DFT results

r²SCAN predicts that B₅Bi₂As₂Sb (R3m, rhombohedral) (+1% biaxial strain parallel to (0001)) has a unit-cell edge length a of 3.689 Å, a unit cell dimension c of 44.76 Å, a D_calc of 7.022 g cm⁻³, a mean NN distance of 2.178 Å, a shortest center-to-vertex distance in the Sb coordination polyhedron of 2.247 Å and a distance from antimony to the furthest atom in its first coordination sphere of 2.265 Å.

r²SCAN predicts that ScInGaN₃ (P3m1, trigonal) (-0.75% uniaxial strain parallel to [0001]) has a unit-cell edge length a of 3.182 Å, a unit cell dimension c of 7.621 Å, a D_calc of 6.747 g cm⁻³, a mean NN distance of 2.212 Å, a shortest center-to-vertex distance in the In coordination polyhedron of 2.290 Å and a distance from indium to the furthest atom in its first coordination sphere of 2.308 Å.

r²SCAN predicts that MgInAlO₄ (R3m, rhombohedral) has a unit-cell edge length a of 3.280 Å, a unit cell dimension c of 25.11 Å, a D_calc of 4.900 g cm⁻³, a mean NN distance of 1.939 Å, a shortest center-to-vertex distance in the O coordination polyhedron of 1.851 Å and a distance from oxygen to the furthest atom in its first coordination sphere of 2.177 Å.

r2SCAN+rVV10 gives Sn2S3Se (Pm) a unit-cell edge length a of 6.049 Å, a b-axis length of 3.703 Å, a unit cell dimension c of 6.408 Å, a D_calc of 4.773 g cm⁻³, a mean NN distance of 2.595 Å and a conventional unit cell angle β of 90.04 deg.

r²SCAN gives ordered In₀.₂₅Ga₀.₂₅Al₀.₅Sb (P4̄m2, tetragonal) (1 GPa) a unit-cell edge length a of 4.402 Å, a unit cell dimension c of 12.45 Å, a D_calc of 4.996 g cm⁻³, a mean NN distance of 2.678 Å, a shortest center-to-vertex distance in the Ga coordination polyhedron of 2.664 Å and a distance from gallium to the furthest atom in its first coordination sphere of 2.664 Å.

r2SCAN+D3(BJ) gives As5P3 (P3m1) a unit-cell edge length a of 6.948 Å, a unit cell dimension c of 4.443 Å, a D_calc of 4.179 g cm⁻³, a mean NN distance of 2.381 Å, a shortest center-to-vertex distance in the As coordination polyhedron of 2.366 Å and a distance from arsenic to the furthest atom in its first coordination sphere of 2.468 Å.

GGA-PBEsol gives CoMn3Ni4 (P4/mmm) (+2.4% uniaxial strain along [110]) (remark: not the ground state) a unit-cell edge length a of 2.441 Å, a unit cell dimension c of 14.21 Å, a D_calc of 9.002 g cm⁻³, a mean NN distance of 2.441 Å, a shortest center-to-vertex distance in the Mn coordination polyhedron of 2.441 Å and a distance from manganese to the furthest atom in its first coordination sphere of 2.502 Å.

GGA-PBEsol gives MgPbSn₄Se₆ (P2/m, monoclinic) a unit-cell edge length a of 7.288 Å, a b-axis length of 4.180 Å, a unit cell dimension c of 10.18 Å, a D_calc of 6.317 g cm⁻³, a mean NN distance of 2.893 Å and a conventional unit cell angle β of 90.32 deg.

r²SCAN predicts that SrAu₂ZnGa (I4̄m2, tetragonal) has a unit-cell edge length a of 4.369 Å, a unit cell dimension c of 11.29 Å, a D_calc of 9.508 g cm⁻³ and a mean NN distance of 2.763 Å.

r²SCAN predicts that Ba₂LaTaSe₆ (R3̄, rhombohedral) has a unit-cell edge length a of 7.734 Å, a unit cell dimension c of 17.88 Å, a D_calc of 5.747 g cm⁻³ and a mean NN distance of 2.749 Å.

r²SCAN predicts that 3C-silicon carbide has a unit-cell edge length a of 4.356 Å, a D_calc of 3.221 g cm⁻³, a mean NN distance of 1.886 Å and a mean nearest-neighbour (NN) distance of carbon for a coordination number of 4 of 1.886 Å. Measurements on it find a = 4.36 Å (3C, 300 K) and a density of 3.217 g/cm³ (β, zincblende, x-ray).

r²SCAN predicts that ordered Hf₀.₇₅Ti₀.₂₅O₂ (C2/m, monoclinic) (-0.8% biaxial strain parallel to (001)) has a unit-cell edge length a of 9.450 Å, a b-axis length of 6.268 Å, a unit cell dimension c of 4.833 Å, a D_calc of 8.252 g cm⁻³, a mean NN distance of 2.010 Å and a shortest center-to-vertex distance in the O coordination polyhedron of 1.971 Å.

r²SCAN predicts that NiPtCu8 (P4/m) (+1.6% biaxial strain in the (001) plane) has a unit-cell edge length a of 5.781 Å, a unit cell dimension c of 3.548 Å, a D_calc of 10.67 g cm⁻³, a mean NN distance of 2.507 Å, a shortest center-to-vertex distance in the Pt coordination polyhedron of 2.591 Å and a distance from platinum to the furthest atom in its first coordination sphere of 2.621 Å.

r²SCAN gives CsAuH₃ (I4/mmm, tetragonal) a unit-cell edge length a of 6.429 Å, a unit cell dimension c of 9.079 Å, a D_calc of 5.892 g cm⁻³, a mean NN distance of 1.969 Å and a mean nearest-neighbour (NN) distance of cesium for a coordination number of 12 of 3.274 Å.

r²SCAN gives Ti₆O (P3̄1m, trigonal) (-1% uniaxial strain parallel to [112̄0]) a unit-cell edge length a of 5.109 Å, a unit cell dimension c of 4.733 Å, a D_calc of 4.741 g cm⁻³, a mean NN distance of 2.085 Å, a shortest center-to-vertex distance in the Ti coordination polyhedron of 2.077 Å and a distance from titanium to the furthest atom in its first coordination sphere of 2.091 Å. As measured, unstrained Ti6O (P-31m) has a = 5.13, c = 4.74 Å (diffraction).

r²SCAN predicts that YSc2InN4 (P4mm) (+0.75% biaxial strain in the (001) plane) has a unit-cell edge length a of 3.319 Å, a unit cell dimension c of 9.277 Å, a D_calc of 5.682 g cm⁻³, a mean NN distance of 2.239 Å, a shortest center-to-vertex distance in the In coordination polyhedron of 2.288 Å and a distance from indium to the furthest atom in its first coordination sphere of 2.530 Å.

GGA-PBEsol predicts that Ba₂TcH₇ (Cm, monoclinic) has a unit-cell edge length a of 7.922 Å, a b-axis length of 8.576 Å, a unit cell dimension c of 5.659 Å, a D_calc of 4.587 g cm⁻³, a mean NN distance of 1.883 Å and a conventional unit cell angle β of 134.4 deg.

GGA-PBEsol gives CrB-type vanadium monoboride a unit-cell edge length a of 3.014 Å, a b-axis length of 7.971 Å, a unit cell dimension c of 2.947 Å, a D_calc of 5.792 g cm⁻³ and a mean NN distance of 1.998 Å. Measurements on it find a = 3.1, b = 8.17, c = 2.98 Å (diffraction, on the paper's own axes) and a density of 5.44 g/cm³ (CrB type, pycnometry).

r²SCAN predicts that ZrAuAg2 (I-4m2) has a unit-cell edge length a of 4.460 Å, a unit cell dimension c of 7.373 Å, a D_calc of 11.41 g cm⁻³ and a mean NN distance of 2.893 Å.

HSE06 gives YInOSe₂ (P4/nmm, tetragonal) a unit-cell edge length a of 3.961 Å, a unit cell dimension c of 13.48 Å, a D_calc of 5.930 g cm⁻³ and a mean NN distance of 2.449 Å.

GGA-PBEsol gives ordered In₀.₆Al₀.₄As₀.₂Sb₀.₈ (R3m, rhombohedral) (-1% biaxial strain parallel to (101̄0)) a unit-cell edge length a of 4.465 Å, a unit cell dimension c of 53.83 Å, a D_calc of 5.195 g cm⁻³, a mean NN distance of 2.661 Å, a shortest center-to-vertex distance in the Al coordination polyhedron of 2.445 Å and a distance from aluminum to the furthest atom in its first coordination sphere of 2.702 Å.

HSE06+D3 predicts that 2H-gallium(II) sulfide has a unit-cell edge length a of 3.584 Å, a unit cell dimension c of 15.81 Å, a D_calc of 3.843 g cm⁻³, a mean NN distance of 2.327 Å, a shortest center-to-vertex distance in the Ga coordination polyhedron of 2.327 Å and a distance from gallium to the furthest atom in its first coordination sphere of 2.455 Å. As measured, it has a = 3.587, c = 15.492 Å (hexagonal) and a density of 3.86 g/cm³ (hexagonal (lamellar)).

r²SCAN gives TiNb₂Pt (P4₂/mmc, tetragonal) a unit-cell edge length a of 5.130 Å, a unit cell dimension c of 5.121 Å, a D_calc of 10.56 g cm⁻³ and a mean NN distance of 2.635 Å.

HSE06+D3 predicts that BSeCl (Amm2, orthorhombic) has a unit-cell edge length a of 3.202 Å, a b-axis length of 7.584 Å, a unit cell dimension c of 6.510 Å, a D_calc of 2.631 g cm⁻³, a mean NN distance of 1.799 Å and a mean Cl NN distance of 1.718 Å.